First-principles data

GFN1-xTB (tight binding) predicts that Ti4NbN5 in R-3m has an elastic constant C44 of 100.1 GPa.

SevenNet-0 (machine-learned potential) gives the Co-Ni compound Co2Ni in #164 an elastic constant C44 of 58.82 GPa, a Poisson's ratio (Hill) of 0.325, a longitudinal wave speed cL in a polycrystal of 5.443 km/s, a shear sound speed (polycrystalline) of 2.772 km/s and a Debye temperature ΘD from the average sound velocity of 417.3 K.

PET-OMAD-S (machine-learned potential) gives ordered Hf0.5Zr0.5Al3 in #107 an elastic constant C44 of 77.38 GPa.

PBEsol+D3 gives ordered In0.5Ga0.5Sb in #156 (remark: doubtful) an elastic constant C44 of 19.63 GPa, a Poisson's ratio (Hill) of 0.306, a Vickers hardness predicted by an empirical model of 3.313 GPa, a longitudinal wave speed cL in a polycrystal of 3.733 km/s, a shear sound speed (polycrystalline) of 1.972 km/s and a Debye temperature ΘD from the average sound velocity of 207.8 K.

PBE gives the tantalum arsenide TaAs in #109 an elastic constant C44 of 91.46 GPa, a Poisson's ratio (Hill) of 0.262, a longitudinal wave speed cL in a polycrystal of 5.056 km/s, a shear sound speed (polycrystalline) of 2.871 km/s and a Debye temperature ΘD from the average sound velocity of 365.5 K.

PET-MAD-S 1.6 (machine-learned potential) gives the zirconium tungsten nitride ZrWN2 in #174 an elastic constant C44 of 169.0 GPa, a highest zone-center phonon frequency of the computed cell of 705.0 cm^-1, a Poisson's ratio (Hill) of 0.272, a longitudinal wave speed cL in a polycrystal of 6.731 km/s, a shear sound speed (polycrystalline) of 3.764 km/s and a Debye temperature ΘD from the average sound velocity of 548.4 K.

In experiments on LiNbO3 (R3c), the C44 is 60 GPa (trigonal, 298 K), the Poisson's ratio is 0.25, the longitudinal speed of sound is 6.57 km/s (acoustic velocity for backward Brillouin scattering), the transverse speed of sound is 3.777 km/s (trigonal, single crystal, 293 K, Hill average of single-crystal constants, adiabatic, resonance) and the Debye temperature is 583 K (4 to 10 K, calorimetric, niobium-rich crystal, heat capacity). PET-OMat-S (machine-learned potential) gives ferroelectric LiNbO3 in #161 an elastic constant C44 of 46.15 GPa, a Poisson's ratio (Hill) of 0.279, a longitudinal wave speed cL in a polycrystal of 6.347 km/s, a shear sound speed (polycrystalline) of 3.516 km/s and a Debye temperature ΘD from the average sound velocity of 523.5 K.

rigid-ion Morse (force field) gives ordered Mg0.5Zn0.5GeO3 in #146 an elastic constant C44 of 60.00 GPa, a highest zone-center phonon frequency of the computed cell of 865.0 cm^-1, a Poisson's ratio (Hill) of 0.295, a longitudinal wave speed cL in a polycrystal of 7.433 km/s, a shear sound speed (polycrystalline) of 4.005 km/s and a Debye temperature ΘD from the average sound velocity of 621.5 K.

EAM (force field) predicts that the Fe-Pt-Ni compound Fe2PtNi9 in #164 has an elastic constant C44 of 63.38 GPa.

MACE-MPA-0 (machine-learned potential) predicts that ordered Cd0.25Zn0.75S0.75Se0.25 in #160 has an elastic constant C44 of 22.33 GPa and a Poisson's ratio (Hill) of 0.314.

PET-OMat-S+D3(BJ) (machine-learned potential) gives ordered InTe0.25Se0.25S0.5 in #156 an elastic constant C44 of 11.37 GPa, a highest zone-center phonon frequency of the computed cell of 256.0 cm^-1 and an excess enthalpy over a mechanical mixture of P3m1 In2SeS and P3m1 In2TeS of 4.416 meV atom⁻¹.

PET-OMat-S (machine-learned potential) gives the Co-Ni-Cu compound Co2Ni3Cu2 in #160 an elastic constant C44 of 65.12 GPa.

SevenNet-0 (machine-learned potential) gives Al3N2P in #156 an elastic constant C44 of 43.12 GPa, a Poisson's ratio (Hill) of 0.323 and a Vickers hardness predicted by an empirical model of 7.687 GPa.

SevenNet-l3i5 (machine-learned potential) predicts that the Ti-V-Mn-Fe compound TiVMnFe in #99 has an elastic constant C44 of 24.36 GPa, a Poisson's ratio (Hill) of 0.407, a longitudinal wave speed cL in a polycrystal of 5.857 km/s, a shear sound speed (polycrystalline) of 2.320 km/s and a Debye temperature ΘD from the average sound velocity of 336.9 K.

MACE-MPA-0 (machine-learned potential) gives InScGaAlO6 in #146 an elastic constant C44 of 81.06 GPa, a highest zone-center phonon frequency of the computed cell of 645.6 cm^-1, an excess enthalpy over a mechanical mixture of R3 InGa2AlO6 and R3 InSc2AlO6 of 7.288 meV atom⁻¹, a Poisson's ratio (Hill) of 0.303, a longitudinal wave speed cL in a polycrystal of 7.391 km/s and a shear sound speed (polycrystalline) of 3.931 km/s.

When Sn3N4 (Fd-3m) is measured, the nanoindentation hardness is 13 GPa (polycrystal, load 0.003 N, nanoindentation). PET-OMat-S (machine-learned potential) predicts that β-Sn3N4 has an elastic constant C44 of 20.22 GPa, a Poisson's ratio (Hill) of 0.376, a Vickers hardness predicted by an empirical model of 4.481 GPa, a longitudinal wave speed cL in a polycrystal of 5.113 km/s, a shear sound speed (polycrystalline) of 2.281 km/s and a Debye temperature ΘD from the average sound velocity of 297.1 K.

Measurements on LiBi (P4/mmm) find a Debye temperature of 133 K (calorimetric, T^3 term of low-temperature heat capacity in 1 kOe). PET-OMat-S (machine-learned potential) gives CuAu-type LiBi an elastic constant C44 of 4.89 GPa, a Poisson's ratio (Hill) of 0.392, a longitudinal wave speed cL in a polycrystal of 2.469 km/s, a shear sound speed (polycrystalline) of 1.040 km/s and a Debye temperature ΘD from the average sound velocity of 121.0 K.

PET-OMAD-S (machine-learned potential) gives the lithium aluminum sulfide LiAlS2 in #122 an elastic constant C44 of 32.57 GPa, a highest zone-center phonon frequency of the computed cell of 429.5 cm^-1, a Poisson's ratio (Hill) of 0.297, a longitudinal wave speed cL in a polycrystal of 5.981 km/s, a shear sound speed (polycrystalline) of 3.212 km/s and a Debye temperature ΘD from the average sound velocity of 396.5 K.

SevenNet-0 (machine-learned potential) gives the Co-Cu-Ga compound CoCuGa3 in #156 an elastic constant C44 of 21.21 GPa, a Poisson's ratio (Hill) of 0.388, a longitudinal wave speed cL in a polycrystal of 4.362 km/s, a shear sound speed (polycrystalline) of 1.864 km/s and a Debye temperature ΘD from the average sound velocity of 257.4 K.

PET-OMAD-S (machine-learned potential) gives the Pd-Zn-Al compound PdZnAl4 in #97 an elastic constant C44 of 22.92 GPa, a Poisson's ratio (Hill) of 0.366, a longitudinal wave speed cL in a polycrystal of 5.380 km/s, a shear sound speed (polycrystalline) of 2.476 km/s and a Debye temperature ΘD from the average sound velocity of 331.0 K.

PET-OMat-S (machine-learned potential) predicts that SrPd2PAs in #99 has an elastic constant C44 of 24.02 GPa.

PET-OMAD-S (machine-learned potential) gives the In-Sn compound In3Sn in #139 an elastic constant C44 of 15.34 GPa, a highest zone-center phonon frequency of the computed cell of 109.9 cm^-1, a Poisson's ratio (Hill) of 0.433, a longitudinal wave speed cL in a polycrystal of 2.637 km/s, a shear sound speed (polycrystalline) of 0.906 km/s and a Debye temperature ΘD from the average sound velocity of 103.7 K.

MACE-MPA-0 (machine-learned potential) predicts that Li2TaSbO6 in #148 has an elastic constant C44 of 112.1 GPa, a Poisson's ratio (Hill) of 0.216, a longitudinal wave speed cL in a polycrystal of 6.481 km/s, a shear sound speed (polycrystalline) of 3.903 km/s and a Debye temperature ΘD from the average sound velocity of 579.4 K.

PBEsol+D3(BJ) predicts that Zn2PBr in #156 has an elastic constant C44 of 6.84 GPa and a Poisson's ratio (Hill) of 0.348.

PET-MAD-S 1.6 (machine-learned potential) predicts that ordered Cd0.2Zn0.8S0.6Te0.4 in #160 has an elastic constant C44 of 21.49 GPa, a Poisson's ratio (Hill) of 0.309, a longitudinal wave speed cL in a polycrystal of 4.306 km/s, a shear sound speed (polycrystalline) of 2.266 km/s and a Debye temperature ΘD from the average sound velocity of 260.8 K.

PBE predicts that the Au-Ga-Al compound AuGaAl in #216 has an elastic constant C44 of 36.23 GPa, a Poisson's ratio (Hill) of 0.365, a longitudinal wave speed cL in a polycrystal of 3.802 km/s, a shear sound speed (polycrystalline) of 1.752 km/s and a Debye temperature ΘD from the average sound velocity of 220.0 K.

PET-OMat-S+D3(BJ) (machine-learned potential) predicts that ordered SnS0.8Se1.2 in #164 has an elastic constant C44 of 8.33 GPa and a Poisson's ratio (Hill) of 0.265.

PBE predicts that the titanium molybdenum carbide TiMoC in #156 has an elastic constant C44 of 13.75 GPa.

PET-OMat-S (machine-learned potential) predicts that the cobalt copper silicide CoCuSi4 in #166 has an elastic constant C44 of 41.85 GPa.

EAM (force field) predicts that Pt2NiCu9 in P4/mmm has an elastic constant C44 of 88.03 GPa.

PBE predicts that ordered Ga0.5Al0.5P in #115 has an elastic constant C44 of 62.00 GPa, a Poisson's ratio (Hill) of 0.246, a longitudinal wave speed cL in a polycrystal of 6.780 km/s, a shear sound speed (polycrystalline) of 3.937 km/s and a Debye temperature ΘD from the average sound velocity of 472.2 K.

MACE-MPA-0 (machine-learned potential) gives the Co-Pd-Ni compound CoPdNi in #156 an elastic constant C44 of 82.43 GPa, a Poisson's ratio (Hill) of 0.299, a longitudinal wave speed cL in a polycrystal of 5.581 km/s, a shear sound speed (polycrystalline) of 2.990 km/s and a Debye temperature ΘD from the average sound velocity of 426.5 K.